Na₃ScF₆ (Fm-3m) by SevenNet-0 (machine-learned potential) → atomic volume 15.0 Å3/atom [lab value: Na3ScF6 (P21/c): volume = 13.20 Å³/atom (diffraction)]
ordered Zr₀.₅Ti₀.₅PdSn (P-4m2), 6 GPa by DFT-r2SCAN → atomic volume 19.7 Å3/atom
BaK2S2 (P-3m1), +0.5% uniaxial strain along [11-20] by PET-OMAD-S+D3(BJ) (machine-learned potential) → atomic volume 30.2 Å3/atom
WMoO6 (P4mm) by DFT-PBEsol → atomic volume 13.9 Å3/atom
K2Te (Fm-3m), at 4 GPa by DFT-r2SCAN → atomic volume 38.0 Å3/atom [lab value: K2Te (Fm-3m) at ambient pressure: volume = 45.15 Å³/atom (diffraction)]
ordered Hg₀.₅Cd₀.₅S₀.₇₅Se₀.₂₅ (P3m1) by DFT-PBEsol → atomic volume 26.0 Å3/atom
Zr₄AlGe (P-6m2) by DFT-PBE → atomic volume 20.2 Å3/atom
Si3C2Ge (P3m1), at 1.5 GPa by PET-MAD-S 1.6 (machine-learned potential) → atomic volume 12.9 Å3/atom
Co2NiSi6 (P-3m1), -1% biaxial strain in the (0001) plane by DFT-PBEsol → atomic volume 12.4 Å3/atom
Sr₂ScTaO₆ (C2/c) by DFT-PBEsol → atomic volume 12.9 Å3/atom
GaVS₂Se₂ (P2/m) by PBE+D3(BJ) → atomic volume 19.2 Å3/atom
Pb₂SnS₂Te (Immm), ε_biax = -1.5% in the (001) plane by DFT-PBEsol → atomic volume 26.7 Å3/atom